According to PBEsol, FeMnNi6 (No. 123) has a density of states N(E) averaged over approximately EF ± 0.2 eV of 0.732 states/eV per atom, a spin polarization P close to the Fermi level of -30.08 % and a max. atomic spin moment ms of 3.046 Bohr magnetons.

At the PBEsol level, Ag2InSb (No. 139) (under 4 GPa) shows a density of states N(E) averaged over approximately EF ± 0.2 eV of 0.317 states/eV per atom and an average Fermi velocity of 11.24 10⁵ m/s.

According to LDA, CGe2Si (No. 156) (under 16 GPa) (remark: doubtful) has a density of states N(E) averaged over approximately EF ± 0.2 eV of 0.253 states/eV per atom.

At the PBE level, HfZr (No. 187) shows a density of states N(E) averaged over approximately EF ± 0.2 eV of 0.907 states/eV per atom and an average Fermi velocity of 3.112 10⁵ m/s.

According to r2SCAN, CoPd (No. 166) has a density of states N(E) averaged over approximately EF ± 0.2 eV of 1.030 states/eV per atom, an average Fermi velocity of 3.837 10⁵ m/s, a spin polarization P close to the Fermi level of -75.28 % and a max. atomic spin moment ms of 2.087 Bohr magnetons. Measurements on CoPd (phase not stated) find an ordered moment of 2 μB (for Co, neutron diffraction).

According to PBEsol, TiNbGe2Si2 (C2) (+2.25% shear strain between [010] and [100]) has a density of states N(E) averaged over approximately EF ± 0.2 eV of 0.280 states/eV per atom, a strain energy of 2.735 meV/atom and a shearing stress of 2.630 GPa.

According to PBE+D3(BJ), 1T-nickel ditelluride (No. 164) has a density of states N(E) averaged over approximately EF ± 0.2 eV of 0.530 states/eV per atom, an average Fermi velocity of 6.108 10⁵ m/s, a modulus of rigidity (Hill average) of 35.05 GPa, an isotropic Young's modulus in the Voigt–Reuss–Hill (VRH) scheme of 90.15 GPa and a Poisson's ratio νH in the Hill approximation of 0.286.

According to r2SCAN, FeNi2Pd (No. 160) (-1% strain applied along the [0001] axis) has a density of states N(E) averaged over approximately EF ± 0.2 eV of 0.983 states/eV per atom, an average Fermi velocity of 3.211 10⁵ m/s, a spin polarization P close to the Fermi level of -71.57 %, a max. atomic spin moment ms of 3.043 Bohr magnetons, a strain energy of 1.183 meV/atom and a uniaxial tensile stress (negative in compression) of -2.753 GPa.

At the LAK level, Ruddlesden-Popper MoO4Sr2 (under 6 GPa) shows a density of states N(E) averaged over approximately EF ± 0.2 eV of 0.309 states/eV per atom.

According to r2SCAN, Ge4SiSn3 (No. 215) ((001) in-plane biaxial strain of +0.8%) has a density of states N(E) averaged over approximately EF ± 0.2 eV of 0.015 states/eV per atom.

According to LDA, Ge2MgSnTe5 (No. 156) (-1% strain applied along the [0001] axis) has a density of states N(E) averaged over approximately EF ± 0.2 eV of 0.582 states/eV per atom.

At the PBEsol level, a freestanding sheet of Se4SnZr (in the unit cell of ZrSnS4) shows a density of states N(E) averaged over approximately EF ± 0.2 eV of 0.202 states/eV per atom.

According to LDA, GaGeSbSe4 (No. 119) (under 6 GPa) has a density of states N(E) averaged over approximately EF ± 0.2 eV of 0.289 states/eV per atom.

At the PBE level, face-centered cubic platinum shows a density of states N(E) averaged over approximately EF ± 0.2 eV of 1.887 states/eV per atom, an average Fermi velocity of 4.044 10⁵ m/s, a modulus of rigidity (Hill average) of 56.06 GPa, an isotropic Young's modulus in the Voigt–Reuss–Hill (VRH) scheme of 156.5 GPa, a single-crystal elastic constant C11 of 308.8 GPa and a single-crystal elastic constant C12 of 220.8 GPa. When it is measured, the shear modulus is 64.1 GPa, the Young's modulus is 170 GPa (fcc), the C11 is 346.7 GPa (single crystal, 300 K) and the C12 is 250.7 GPa (cubic, single crystal).

According to AM05, AsBiPbSn (No. 160) has a density of states N(E) averaged over approximately EF ± 0.2 eV of 0.384 states/eV per atom and an average Fermi velocity of 6.743 10⁵ m/s.

At the PBEsol level, NbTiC2 (P4/mmm) shows a density of states N(E) averaged over approximately EF ± 0.2 eV of 0.326 states/eV per atom and an average Fermi velocity of 6.322 10⁵ m/s.

According to r2SCAN, β-titanium has a density of states N(E) averaged over approximately EF ± 0.2 eV of 2.225 states/eV per atom, an average Fermi velocity of 3.005 10⁵ m/s and an energy relative to hcp of 138.0 meV/atom.

According to PBE+D3(BJ), ReS3SeW (No. 156) has a density of states N(E) averaged over approximately EF ± 0.2 eV of 0.464 states/eV per atom, a spin polarization P close to the Fermi level of 19.07 % and a max. atomic spin moment ms of 0.445 Bohr magnetons.

At the PBE level, OTeV (No. 65) shows a density of states N(E) averaged over approximately EF ± 0.2 eV of 0.740 states/eV per atom and a spin polarization P close to the Fermi level of 75.85 %.

At the PBE level, Ni3PtSi4 (No. 146) ((0001) in-plane biaxial strain of -3%) shows a density of states N(E) averaged over approximately EF ± 0.2 eV of 0.414 states/eV per atom, a strain energy of 14.13 meV/atom and a ⟨σ∥⟩ (tension positive) of -6.208 GPa.

According to PBE, NaSr2OsS6 (Fm-3m) (at 3 GPa) has a density of states N(E) averaged over approximately EF ± 0.2 eV of 0.888 states/eV per atom.

At the PBEsol level, GeNiPtSi (No. 26) ((001) in-plane biaxial strain of +1%) shows a density of states N(E) averaged over approximately EF ± 0.2 eV of 0.268 states/eV per atom, a strain energy of 2.073 meV/atom and a ⟨σ∥⟩ (tension positive) of 2.308 GPa.

According to SCAN, AgCu2Ni (No. 164) has a density of states N(E) averaged over approximately EF ± 0.2 eV of 0.478 states/eV per atom, an average Fermi velocity of 5.951 10⁵ m/s and a spin polarization P close to the Fermi level of -29.18 %.

According to r2SCAN, VNb2CN2 (P3m1) (on the lattice of TiNb2CN2) has a density of states N(E) averaged over approximately EF ± 0.2 eV of 0.571 states/eV per atom.

According to r2SCAN, GeNiPd (No. 129) ((001) in-plane biaxial strain of +3%) has a density of states N(E) averaged over approximately EF ± 0.2 eV of 0.173 states/eV per atom.

At the PBE level, Li3Pb (No. 225) (in the unit cell of Li3Au) shows a density of states N(E) averaged over approximately EF ± 0.2 eV of 0.278 states/eV per atom and an average Fermi velocity of 9.167 10⁵ m/s.

According to optB88-vdW, HfNiSi2 (No. 51) (under 6 GPa) has a density of states N(E) averaged over approximately EF ± 0.2 eV of 0.449 states/eV per atom.

At the LDA level, ZrNb2CN2 (P3m1) shows a density of states N(E) averaged over approximately EF ± 0.2 eV of 0.413 states/eV per atom.

According to PBEsol, bcc elemental iron (No. 229) has a density of states N(E) averaged over approximately EF ± 0.2 eV of 0.949 states/eV per atom, an average Fermi velocity of 4.154 10⁵ m/s, a spin polarization P close to the Fermi level of 45.13 %, a modulus of rigidity (Hill average) of 98.49 GPa, an isotropic Young's modulus in the Voigt–Reuss–Hill (VRH) scheme of 256.5 GPa and a single-crystal elastic constant C11 of 312.1 GPa. As measured, Fe (Im-3m) has a shear modulus of 81.6 GPa (293 K), a Young's modulus of 210 GPa (welded) and a C11 of 226 GPa (α, 298 K).

At the r2SCAN level, CGeSi2 (No. 156) shows a density of states N(E) averaged over approximately EF ± 0.2 eV of 0.162 states/eV per atom.

According to PBE, MnCoGe (P63/mmc) has a density of states N(E) averaged over approximately EF ± 0.2 eV of 0.749 states/eV per atom, a spin polarization P close to the Fermi level of -7.61 % and a max. atomic spin moment ms of 2.381 Bohr magnetons. Measurements on it find an ordered moment of 2.4 μB (hexagonal Ni2In-type, for Mn, NMR).

At the PBE level, SnGeSi (P3m1) (+1.2% uniaxial strain along [0001]) shows a density of states N(E) averaged over approximately EF ± 0.2 eV of 0.046 states/eV per atom, a strain energy of 1.272 meV/atom and a uniaxial tensile stress (negative in compression) of 1.325 GPa.